crystal  space group  system  measured  method  remark  result
Ag2Br6Mo  R-3, no. 148  -  -  r²SCAN+rVV10  -  ρ 5.41 g/cc; decomposition energy ΔEd (compound minus competing phases) 2 meV per atom; atomisation energy per atom 2.90 eV atom⁻¹
Ca2F6Mn  I4/mmm, no. 139  -  -  r²SCAN+U+rVV10  -  bulk modulus B 100 GPa
PdRuZr4(111) surface  I422, no. 97  -  -  r2SCAN  -  work function 3.63 eV
Cu3Ni7  C2/m, no. 12  -  -  r2SCAN  -  bulk modulus B 203 GPa
AcGa2Ir3  P6/mmm, no. 191  -  -  RPBE  -  RPBE adsorption energy of H -0.69 eV; RPBE adsorption energy of CO -2.031 eV; E_ads(H) − E_ads(CO) (RPBE) 1.34 eV
CaCdF8NaY(112) surface  I-4m2, no. 119  -  -  r2SCAN  -  surface energy γ 0.47 J/m2
C8F8N8S7SeSn8  Cm, no. 8  -  -  r²SCAN+rVV10  -  heat of formation -0.64 eV atom⁻¹
Ni2Yb  Fd-3m, no. 227  -  formation enthalpy = -96.01 kJ/mol (Knudsen effusion vapour pressures)  r2SCAN  -  heat of formation -0.32 eV atom⁻¹
HgMgO2(11-23) surface  R-3m, no. 166  -  -  r²SCAN+rVV10  perhaps lowered by a distortion  surface energy γ 0.90 J/m2
RhSn4(001) surface  I41/acd, no. 142  -  -  RPBE  -  RPBE adsorption energy of H 0.40 eV; RPBE adsorption energy of CO -0.003 eV; E_ads(H) − E_ads(CO) (RPBE) 0.40 eV
Ti3GeN  Cmcm  -  -  r²SCAN+rVV10  -  cell volume per atom 13.3 Å^3/atom
SiTi2(0001) surface  P-62m, no. 189  -  -  r2SCAN  -  surface energy γ 2.18 J/m2
AsO4Tl3  P63, no. 173  -  -  r²SCAN+rVV10  -  calculated minimum direct band gap 2.95 eV
Hf5N2  C2/c, no. 15  -  -  LDA  -  shear modulus of elasticity 93 GPa; Young's modulus 239 GPa
ZrTiAs  I4/mmm  (114) surface  -  r2SCAN  -  surface energy γ 1.90 J/m2
AgKS3Zr  Cmc21, no. 36  no spin  -  r²SCAN+rVV10  -  cell volume per atom 22.8 Å^3/atom
HfO16Sn12Sr3  P1, no. 1  -  -  r2SCAN  -  cell volume per atom 18.8 Å^3/atom
AlCu2InSSe3  P1, no. 1  -  -  r²SCAN+rVV10  -  heat of formation -0.67 eV atom⁻¹
In4S2Se3  P3m1, no. 156  -  -  r²SCAN+rVV10  -  magnetic moment 0.00 Bohr magnetons per atom
AlSe6Y3  Cmc21, no. 36  -  -  r²SCAN+rVV10  -  ρ 4.95 g/cc; decomposition energy ΔEd (compound minus competing phases) 2 meV per atom; atomisation energy per atom 5.19 eV atom⁻¹
Ag2GeHgS3Se  Pc, no. 7  -  -  r²SCAN+rVV10  -  heat of formation -0.27 eV atom⁻¹
Tb2Ag2GaAl3  P2/m  no spin  -  r2SCAN  -  cell volume per atom 19.6 Å^3/atom
Ba2CdGe2O7  P-421m  -  -  r²SCAN+rVV10  -  shear modulus of elasticity 28 GPa; Young's modulus 75 GPa
RbS4Tl  P1, no. 1  -  -  r²SCAN+rVV10  -  calculated bandgap 1.85 eV
GeHoMg(11-21) surface  P-62m, no. 189  -  -  r2SCAN  -  surface energy γ 0.95 J/m2
BaLa2O4  Pnma  (010) surface  -  the study of adsorption in HSE06+D4 (starting from r²SCAN's structures)  -  E_ads(F) from HSE06+D4 -0.33 eV
Ca5N6Si2  C2/c, no. 15  -  -  G0W0@r²SCAN, before the exciton  -  calculated fundamental gap from G0W0 without electron–hole interaction 3.78 eV
S3Sc2  Fddd, no. 70  anion: S  -  r2SCAN  -  reaction energy for hydrolysis to H2S -0.69 eV per H₂O
NbO4Sb  P-1, no. 2  -  -  the study of doping limits (r²SCAN, against HSE06's band edges)  -  VBM-referenced Fermi energy at the hole-doping limit 1.03 eV
Ti6Co7Ga16  I4/mmm  (103) surface  -  r2SCAN  -  surface energy γ 1.64 J/m2
K3NaO8W2  C2/c, no. 15  -  -  DD-r²SCANH with spin-orbit coupling  -  energy by which the lowest direct gap exceeds the band gap with the DD-r2SCANH functional 0.00 eV
Cu2MnSn  Fm-3m, no. 225  -  -  r2SCAN  -  calculated bandgap 0.00 eV